Simulation summary

La2MnCoSi6 (space group Amm2) by mBEEF → N(E) within ~0.4 eV of EF 0.454 states/eV per atom
AuGaS2 (space group I-42d), on the lattice of AgGaS2 by DFT-PBEsol (remark: without LO-TO splitting) → highest-frequency Γ mode without LO–TO splitting 354 cm^-1
Ca3Al2As4 (space group C2/c), -1.2% biaxial strain parallel to (010) by DFT-PBEsol → elastic strain energy 2.497 meV atom⁻¹, average in-plane stress (tensile positive) -1.451 GPa
Rb2AgBiCl6 (space group Fm-3m), same cell size and shape as Cs2AgBiCl6 by DFT (r2SCAN) → calculated band-gap energy 2.2 eV
FeIr2Al3 (space group P4/mmm) by DFT (LDA) → atomic volume 13 Å^3/atom
Hf2ZrS4Te2 (space group P3m1) by r2SCAN+D3(BJ) → N(E) within ~0.2 eV of EF 0.195 states/eV per atom
Nb5Ga (space group P2/m) by DFT (LDA) → N(E) within ~0.2 eV of EF 0.882 states/eV per atom
ordered SrCaMgAs0.5P1.5 (space group Cm) by HISS → calculated band-gap energy 2.1 eV
ZrN (space group P-62m) by r2SCAN+SOC → N(E) within ~0.2 eV of EF 0.663 states/eV per atom
chalcopyrite ZnGeP2 (space group I-42d) by DFT-PBEsol (remark: doubtful) → mean high-frequency relative permittivity 12.28, long-wavelength refractive index n∞ averaged over polarisation directions 3.505 [lab value: electronic permittivity 10.07 (chalcopyrite), refractive index 3.1 (chalcopyrite, mid-infrared)]
CrSi2 (space group P6_422) by LAK (remark: doubtful: it includes the strain energy of another functional's geometry) → formation enthalpy -0.1 eV/atom [lab value: formation enthalpy -23.1 kcal/mol (298 K)]
Li5PS (space group P4/mmm), uniaxial strain ∥ [001]: -0.8% by r2SCAN+D3(BJ)-ATM (remark: without LO-TO splitting) → highest-frequency Γ mode without LO–TO splitting 505 cm^-1
Sr2SCl2 (space group R-3m) by r2SCANh → calculated minimum direct energy gap 5.209 eV
ordered Mg0.4Cd0.6S0.8Te0.2 (space group R3m), same cell size and shape as Mg2Zn3S4Te by hybrid DFT (HSE06) → calculated band-gap energy 1.4 eV
Ga3Al2N2As3 (space group R3m) by SevenNet-l3i5 (machine-learned potential) → incompressibility 80 GPa
Y2PtCuAl4 (space group Amm2) by DFT (LDA) (remark: doubtful: it includes the strain energy of another functional's geometry) → formation enthalpy -0.7 eV/atom
Ge3Pb3C2 (space group R3m) by DFT (r2SCAN) → atomic volume 22 Å^3/atom
HfCuRhIn (space group F-43m) by DFT-PBEsol (remark: without LO-TO splitting) → highest-frequency Γ mode without LO–TO splitting 172 cm^-1
Cd2Be2S3Se (space group R3m) by DFT-PBEsol → elastic stiffness c13 46.77 GPa, elastic stiffness c33 156.1 GPa, elastic stiffness c44 20.96 GPa, ν_VRH 0.330, speed of sound (longitudinal, polycrystalline) 4.869 km s⁻¹, polycrystalline transverse sound velocity 2.452 km s⁻¹
ZrScRh10 (space group C2/m) by LAK → calculated band-gap energy 0.0 eV
HfSnS4 (space group P-3m1), +1.5% (0001) biaxial strain, out-of-plane dimension fixed by r2SCAN+D3(BJ) → elastic strain energy 5.234 meV atom⁻¹, average in-plane stress (tensile positive) 2.519 GPa
Hg4Te3S (space group P-43m) by DFT (r2SCAN) → maximum zone-centre vibrational frequency of the computational cell 210.2 cm^-1, alloy formation enthalpy from the F-43m parent compounds HgTe and HgS 22.89 meV atom⁻¹
TaCu2 (space group Immm) by hybrid DFT (HSE06) → N(E) within ~0.2 eV of EF 0.218 states/eV per atom, Fermi velocity averaged over the Fermi surface 7.340 10⁵ m/s
CsRbTeF6 (space group P3) by DFT (LDA) (remark: doubtful: it includes the strain energy of another functional's geometry) → formation enthalpy -2.6 eV/atom
zinc-blende ZnO by DFT-PBEsol → atomic volume 12 Å^3/atom [lab value: ZnO (P63mc): volume 11.90 Å³/atom (293 K, diffraction)]
Cu2In (space group I4/mmm) by MACE-MPA-0 (machine-learned potential) → atomic volume 15 Å^3/atom
CoAsS (space group Pmn2_1), strained +1.2% in shear between [010] and [001] by OFR2 → N(E) within ~0.2 eV of EF 0.055 states/eV per atom, elastic strain energy 0.861 meV atom⁻¹, shear stress τ 1.590 GPa
Cs2ZnSi (space group Cmcm) by hybrid DFT (HSE06) → calculated band-gap energy 1.0 eV
SrIrZn2 (space group R3m), -4.5% biaxial strain parallel to (0001) by DFT (r2SCAN) → atomic volume 21 Å^3/atom
MgCr2O5 (space group Cmcm), same cell size and shape as MgV2O5 by DFT-PBEsol → net magnetization 0.5 μB per atom
ZnAlAsS (space group R3m) by mBEEF (remark: doubtful: the cell isn't fully relaxed) → electron effective mass 0.21 m_e
Hg3GeSe4 (space group C2) by SevenNet-l3i5+D3(BJ) (machine-learned potential) (remark: without LO-TO splitting) → highest-frequency Γ mode without LO–TO splitting 271 cm^-1